Simulation summary

Measurements on AgZnPS4 (Pna21) find a volume of 20.59 Å³/atom (diffraction). AgZnPS₄ in I4̄, No. 82 was studied in PBE, where its average volume per atom equals 21.3 A^3/atom.
CsGeI3 in R3m was studied in r²SCAN+rVV10, where its ρ_calc equals 4.63 g/cm³, its ΔE vs. competing phases equals -28 meV atom⁻¹ and its cohesive energy (E_coh) equals 2.77 eV atom⁻¹.
In experiments on Co0.5Mn0.5B (alloy, Pnma), the saturation moment per atom is 0.4245 μB (VSM). MnCoB₂ in Pmn2₁, No. 31 was studied in r²SCAN (remark: the magnetic order is undecided), where its site magnetic moment (max.) equals 2.23 Bohr magnetons, its μ0M equals 0.00 T, its abs(P(EF)) equals 0.0 % and its E(lowest non-FM order) − E(FM) equals -3 meV per magnetic atom.
Within rev-vdW-DF2, RbTaCl₆ in C2/c, No. 15 is found to have a theoretical energy band gap of 2.69 eV.
Experiment gives NaYF4 (alloy, P-6) a formation enthalpy of -2311 kJ/mol (298 K, oxide melt solution calorimetry). NaYF₄ in P4/mmm, No. 123 was studied in r²SCAN, where its ΔHf equals -3.99 eV atom⁻¹.
When BiCdO2I (alloy, I4/mmm) is measured, the band gap is 2.52 eV (nanostructure, optical absorption edge). Within G0W0 with spin-orbit coupling, BiCdO₂I in P2₁/m, No. 11 is found to have a theoretical energy band gap of 3.30 eV.
MgZn₂S₃ in Cmc2₁, No. 36 was studied in HSE06, where its theoretical energy band gap equals 3.83 eV.
In experiments on URh2Si2 (I4/mmm), the volume is 15.94 Å³/atom (diffraction). Within r²SCAN, URh2Si2 in P4/nmm is found to have an average volume per atom of 16.6 A^3/atom.
Within r²SCAN, ScVFeSi₂ in C2/m, No. 12 (NSP calculation) is found to have a theoretical energy band gap of 0.00 eV.
cubic KClO4 in F-43m was studied in DD-r²SCANH, where its DD-r²SCANH direct–fundamental gap difference Eg,dir − Eg equals 0.00 eV.
Within r²SCAN, Zn₂Ni₃FeO₈ in C2/m, No. 12 is found to have a site magnetic moment (max.) of 3.11 Bohr magnetons, a μ0M of 0.01 T, an abs(P(EF)) of 50 % and an E(lowest non-FM order) − E(FM) of -29 meV per magnetic atom.
Within HSEsol, CaCd₂AsP in P2/m, No. 10 is found to have an average volume per atom of 22.6 A^3/atom.
Within r²SCANh, BeScAlS₄ in Pnma, No. 62 is found to have a ΔHf of -1.59 eV atom⁻¹.
Ca2Nb2O7 in Cmc21 was studied in r²SCAN, where its total magnetic moment per atom equals 0.00 μ_B/atom.
Within r²SCAN, Rb₂Ag₂Ni(CN)₄ in C2/m, No. 12 is found to have a ΔHf of 0.02 eV atom⁻¹.
PbEu₂SnTe₄ in P4/mmm, No. 123 was studied in r²SCAN+U, with Eu²⁺ and U = 5 eV, where its r2SCAN+U energy of the lowest unoccupied 4f state equals 9.2 eV and its energy position of the topmost occupied 4f state from r²SCAN+U equals -1.1 eV.